Simulation summary

When CdS (P63mc) is measured, the volume is 25.12 Å³/atom (diffraction). With PBE, we obtain for wurtzite CdS in P6₃mc an atomic volume of 26.1 Å^3/atom.